{"compound": "sodium hydride", "space_group": "P6₃/mmc, no. 194", "lab value": "NaH (Fm-3m): volume 14.53 Å³/atom (diffraction)", "method": "r2SCAN+rVV10", "volume [Å³ per atom]": 16}
{"compound": "Zr₃TaCN₃", "space_group": "P4/mmm, no. 123", "method": "r2SCAN", "volume [Å³ per atom]": 12}
{"compound": "Mg₃CuZn₅", "space_group": "P6₃/mcm, no. 193", "method": "r2SCAN", "volume [Å³ per atom]": 16}
{"compound": "Li₅H₃(OH)₂", "space_group": "I4/mmm, no. 139", "method": "r2SCAN+D4", "volume [Å³ per atom]": 8}